DFT results

Task: estimate the PBEsol result for β-Ga₂O₃(100) surface (6.0 Å thick film).
Answer: calculated band gap 2.2 eV
As measured, bulk Ga2O3 (β, C2/m) has an optical gap of 4.7 eV (single crystal, (100) face, UV transmission).

Q: What does r2SCAN give for the (010) surface plane of titanium niobium oxide (TiNbO₄) (Pnc2, No. 30) (9.3 Å thick film) (remark: doubtful: the gap is so narrow that the bands may be crossed or inverted)?
A: The calculated smallest direct gap is 0.222 eV.

Q: What does PET-MAD-S 1.6 (machine-learned potential) give for indium scandium aluminum arsenide (In₂ScAlAs₄) (P3m1, No. 156)?
A: The volume is 27 Å³/atom.

Task: estimate the MACE-MPA-0 (machine-learned potential) result for yttrium scandium niobium oxide (Y₂ScNbO₇) (Cm, No. 8).
Answer: volume 16 Å³/atom

Task: estimate the SevenNet-l3i5 (machine-learned potential) result for the neutral point defect V_{C} in Ge₅C (P1̄, No. 2) (24-atom cell, Ge-rich growth conditions).
Answer: defect formation energy 1.1 eV

Q: What does PBEsol give for WMo (Imma)?
A: The volume is 15 Å³/atom.

Q: What does PBE give for the point defect Pb_{Ge} in MoGeSi (I4mm, No. 107) (substituted fraction x = 1/9)?
A: The lattice constant a is 3.301 Å, the lattice constant c is 8.190 Å, the mean distance from the doped site to its 10 nearest neighbours is 2.790 Å and the change in volume per atom is 2.753 %.

Q: What does PBEsol give for the neutral point defect V_{Ga} (site 3 of 3) in AlGa₃P₂As₂ (P3m1, No. 156) (simulation box of 32 atoms) (remark: doubtful: the moment doesn't fit the electron count, so bands are partly filled on this k-mesh)?
A: The net spin moment of the cell is 0.665 μB and the largest spin moment on one atom is 0.086 μB.

Task: estimate the PBEsol result for the point defect Sb_{Se} in La₂O₂Se (P3̄m1, No. 164) (substituted fraction x = 1/6).
Answer: substitution energy 3.5 eV

Task: estimate the RPBE result for Ag₃Ca₃As₂P (P6̄2m, No. 189) (remark: doubtful).
Answer: shear modulus (Hill average) 35.75 GPa, Young's modulus (Hill average) 88.56 GPa, elastic constant C11 102.8 GPa, elastic constant C12 33.88 GPa, elastic constant C13 32.38 GPa and elastic constant C33 105.5 GPa

Q: What does vdW-DF2 give for the neutral point defect V_{Ti} (next to 3 C and 3 N) in HfTi₂CN₂ (P3m1, No. 156) (24 atoms per supercell, pure elements as reference) (remark: doubtful: it includes the strain energy of another functional's geometry)?
A: The defect formation energy is 4.3 eV.

Q: What does LDA give for the (010) surface of TiPdSi2 (P21/m) (3.5 Å film)?
A: The density of states within about 0.2 eV of the Fermi level is 0.778 states/eV per atom.

Task: estimate the PBE+U result for the neutral point defect Crᵢ in gold chromium vanadium oxide (AuCrV₂O₇) (C2, No. 5) (simulation box of 33 atoms).
Answer: net spin moment of the cell 15 μB and largest spin moment on one atom 3.172 μB

Q: What does LDA give for a 2D sheet of ordered GeSe₁.₅S₀.₅?
A: The calculated band gap is 0.0 eV.

Task: estimate the PBEsol result for a (110)-oriented film of Sn (approximately 12 Å thick, with Si on the outermost Sn sites).
Answer: work function 4.9 eV

Task: estimate the revTPSS result for the point defect Ru_{Ir} in iridium platinum silicide (IrPtSi₂) (Pmn2₁, No. 31) (25% Ru doping) (remark: doubtful: the average over energy may be far from the value at the Fermi level itself, and can even change the other way).
Answer: density of states within about 0.4 eV of the Fermi level 0.182 states/eV per atom

Q: What does PBE0@PBE give for a 2D sheet of ordered In₀.₅Ga₀.₅Se (R3m, No. 160) (2-layer)?
A: The calculated smallest direct gap is 2.352 eV.

Q: What does rev-vdW-DF2 give for a 2D sheet of WSeTe (Pnnm, No. 58) (thickness 1 layer)?
A: The ionization energy is 5.0 eV.

Task: estimate the PBE+D3(BJ) result for ordered Sb₂Se₀.₅Te₂.₅(010) surface (Cm, No. 8) (8.5 Å thick film).
Answer: electron affinity 3.9 eV

Task: estimate the Buckingham (force field) result for the (100) surface of rutile TiO2 (P42/mnm) (13.9 Å film).
Answer: surface energy 2.1 J/m2
Measurements on TiO2 (rutile, P42/mnm) find a mean surface energy of 2.2 J/m² (anhydrous surface).

Task: estimate the MACE-MPA-0 (machine-learned potential) result for gallium aluminum antimonide (Ga₂AlSb₃) (Imm2, No. 44).
Answer: volume 30 Å³/atom

Task: estimate the PBEsol result for Zn substituting for Ga in GaB4N3P2 (R3m) (1 in 4).
Answer: lattice constant a 2.946 Å, lattice constant c 36.97 Å, mean distance from the doped site to its 3 nearest neighbours 1.926 Å and change in volume per atom -0.335 %

Task: estimate the PBEsol result for monoclinic Nb₆C₅(110) surface (9.1 Å thick film).
Answer: density of states within about 0.2 eV of the Fermi level 0.509 states/eV per atom

Q: What does PBE0 give for the neutral point defect V_{Se} (site 2 of 2) in γ-GaSe (simulation box of 52 atoms)?
A: The calculated widest gap near the Fermi level is 1.690 eV and the calculated gap between filled and empty levels is 1.690 eV.
Experiment gives undoped GaSe (R3m) a band gap of 2.0 eV.

Q: What does r2SCAN give for the neutral point defect V_{Si} (site 2 of 2) in α-Si₃N₄ (P31c, No. 159) (simulation box of 28 atoms)?
A: The net spin moment of the cell is 4 μB and the largest spin moment on one atom is 0.645 μB.

Task: estimate the PBE result for Ce substituting for Mg in β-MgPd3 (Pm-3m) (25% Ce) (remark: doubtful: the average over energy may be far from the value at the Fermi level itself, and can even change the other way).
Answer: density of states within about 0.4 eV of the Fermi level 0.774 states/eV per atom

Q: What does PET-OMat-S (machine-learned potential) give for the Ag-Hg-Sn compound Ag₅HgSn₂ (Pm, No. 6)?
A: The bulk modulus is 63 GPa.

Task: estimate the LAK result for aluminum indium gallium arsenide (Al₅In₃Ga₂As₁₀) (Pm, No. 6).
Answer: energy of formation -0.5 eV/atom

Task: estimate the PBEsol result for the (110) surface plane of silver indium telluride (AgInTe₂) (I4̄2d, No. 122) (9.3 Å thick film) (remark: doubtful: it includes the strain energy of another functional's geometry).
Answer: surface energy 0.3 J/m2

Task: estimate the PBEsol result for N substituting for O in ZrO2 (P42/nmc) (1 in 16).
Answer: net spin moment of the cell 0.999 μB and largest spin moment on one atom 0.426 μB

Task: estimate the PBEsol result for the point defect Bi_{W} in ordered W₀.₅Mo₀.₅N (Pmm2, No. 25) (substituted fraction x = 1/8).
Answer: density of states within about 0.4 eV of the Fermi level 0.464 states/eV per atom

Task: estimate the PBE result for SnGe₄Se₂Te₃(010) surface (Cm, No. 8) (8.2 Å thick film).
Answer: electron affinity 4.0 eV